First-principles data

- γ-caesium lead iodide in Pnma, No. 62: DFT (LDA) mean atomic volume 43.3 Å3/atom; vs lab value: volume 44.39 Å³/atom (293 K, diffraction)